Simulation summary

## In4BAs4Sb (R3m, No. 160)
DFT-r2SCAN results
V/N: 26.9 Å^3/atom

## HfAg3Cl7 (Cm, No. 8)
SevenNet-l3i5 (machine-learned potential) results
remark: doubtful: it relaxed to a cell whose proportions differ from the given one's by over 8%
V/N: 31.5 Å^3/atom

## WMoSrS6 (C2, No. 5)
DFT-HSE06 results
V/N: 23.6 Å^3/atom

## RhFe3 (Fm-3m, No. 225)
DFT-r2SCAN results
V/N: 12.7 Å^3/atom

## 4H-silicon carbide (P63mc, No. 186)
GFN1-xTB (tight binding) results
V/N: 11.3 Å^3/atom
experimental value: SiC (24-layer polytype, R3m): volume = 10.37 Å³/atom (diffraction)

## Mo2TiS6 (Cm, No. 8)
r2SCAN+D3(BJ) results
V/N: 18.1 Å^3/atom

## IrYGe2 (Cmcm, No. 63), under 9 GPa
PET-OMAD-S (machine-learned potential) results
V/N: 17.7 Å^3/atom

## SnFe3Cs2F12 (R-3m, No. 166)
PBE+U results
V/N: 18.1 Å^3/atom

## germyl chloride (Cmc21, No. 36), biaxial ε∥ = -2%, (001) plane
DFT (LDA) results
V/N: 13.3 Å^3/atom

## AuCuAg12 (Cmmm, No. 65), uniaxially strained by -0.5% along [100]
DFT-PBEsol results
V/N: 16.3 Å^3/atom

## B7N3P3As (Imm2)
GFN1-xTB (tight binding) results
V/N: 9.4 Å^3/atom

## MgAg2GeS2Se2 (Fmm2, No. 42)
DFT-HSE06 results
V/N: 24.3 Å^3/atom

## InAl3BN5 (R3m)
DFT-r2SCAN results
V/N: 10.5 Å^3/atom

## Cu4Au3Si (P4/mmm, No. 123), under 9 GPa
DFT-PBEsol results
V/N: 13.1 Å^3/atom

## Sr5N2Se2 (C2/m, No. 12), under 2 GPa
DFT-r2SCAN results
V/N: 25.5 Å^3/atom

## Sc5Fe4Pd (P4/mmm)
MACE-MPA-0 (machine-learned potential) results
remark: doubtful: it relaxed to a cell whose proportions differ from the given one's by over 8%
V/N: 16.0 Å^3/atom

## Co3Ti3GeSi2 (P-6, No. 174), uniaxially strained by +1.5% along [0001]
DFT-r2SCAN results
V/N: 13.0 Å^3/atom

## ordered Hf0.75Zr0.25O2 (P-4m2, No. 115), biaxial ε∥ = -2%, (110) plane
optB88-vdW results
V/N: 11.0 Å^3/atom

## Sc3Sb2Te (C2/m, No. 12), C2/m ordered phase
MACE-MPA-0 (machine-learned potential) results
V/N: 25.7 Å^3/atom

## rock-salt thallium(I) chloride (Fm-3m, No. 225), biaxial ε∥ = +2%, (110) plane
AM05 results
V/N: 34.0 Å^3/atom
experimental value: unstrained TlCl (Pm-3m): volume = 29.68 Å³/atom (diffraction)

## Cu3In2Bi (Amm2), at 5 GPa
DFT-r2SCAN results
V/N: 18.3 Å^3/atom

## HfCaNa2Te4 (P2/m, No. 10), biaxial ε∥ = -1%, (010) plane
DFT-HSE06 results
V/N: 30.2 Å^3/atom

## CoCaSb2 (P4/nmm, No. 129), under 8 GPa
DFT-PBEsol results
V/N: 19.9 Å^3/atom

## GaCdAg6 (P4/mmm, No. 123)
PET-MAD-S 1.6 (machine-learned potential) results
V/N: 17.5 Å^3/atom